Calculated properties

Within DFT-PBE, HfNbCN (R3m) is found to have a DOS near E_F (about ±0.2 eV) of 0.329 states/eV per atom and a mean Fermi velocity ⟨v_F⟩ of 6.727 10⁵ m/s.
Li₂NbSe₂ (P-4m2) was studied in DFT (r2SCAN), where its DOS near E_F (about ±0.2 eV) equals 0.685 states/eV per atom.
Within DFT-PBE, orthorhombic PtSi (Pnma) is found to have a volume of 15.4 Å³/atom. Measurements on PtSi (Pnma) find a volume of 14.95 Å³/atom (diffraction).
RuNiSi₄ (P4/mmm) was studied in DFT-PBEsol, where its resistivity–mean free path product in the basal plane equals 11.19 10⁻¹⁶ Ω m², its ρ_0 × λ (∥ c) equals 19.22 10⁻¹⁶ Ω m², its ν (Hill average) equals 0.374, its polycrystalline P-wave velocity equals 6.534 km/s, its transverse elastic wave velocity in the polycrystal equals 2.927 km/s and its θ_D^el equals 409.1 K.
Hf₃Zr₃N₄ (C2/m) (uniaxial strain ∥ [001]: -1.5%) was studied in DFT-PBE, where its volume equals 14.2 Å³/atom.
Within HSE06@PBE, Zn₈S₇Se (P3m1) (15 GPa) is found to have a computed minimum direct band gap of 3.397 eV.
Within DFT-PBEsol, GeSiO₄ (F-43m) is found to have an average ε_∞ of 2.195, a directionally averaged long-wavelength refractive index of 1.481 and an optical birefringence (extraordinary minus ordinary) of 0.000.
Fe₆Co₆PtNi (P4mm) (uniaxial strain ∥ [100]: +1.5%) was studied in DFT-PBE, where its DOS near E_F (about ±0.4 eV) equals 0.850 states/eV per atom, its spin polarization ratio near the Fermi energy equals -59.70 %, its largest single-site spin moment (m_max) equals 2.811 Bohr magnetons, its strain energy per atom equals 0.906 meV per atom and its uniaxial tensile stress (negative in compression) equals 1.641 GPa.
MoFeCu₂ (Pmmm) was studied in EAM (force field) (remark: doubtful: it relaxed to a cell whose proportions differ from the given one's by over 8%), where its ω_max(Γ) of the simulation cell equals 232.4 cm^-1.
InAlP₂ (P-4m2) (ε = -3% along [001], all other strain components zero) was studied in B3PW91, where its computed minimum direct band gap equals 2.971 eV. In the lab, In0.5Al0.5P (zincblende random alloy, F-43m) shows a smallest direct gap of 2.6 eV (film, low-temperature optical absorption).
A sheet of Al4Te2SeS was studied in hybrid DFT (HSE06) (remark: doubtful: differences from other cells or methods may come from unequal k-meshes, smearings or other settings), where its electron affinity equals 3.65 eV.
Within PET-OMAD-S (machine-learned potential), In₆PAs₅ (P3m1) ((0001) plane strained biaxially by +2.4%, remaining dimensions unchanged) (remark: without LO-TO splitting) is found to have a top zone-centre optical mode of 298 cm^-1.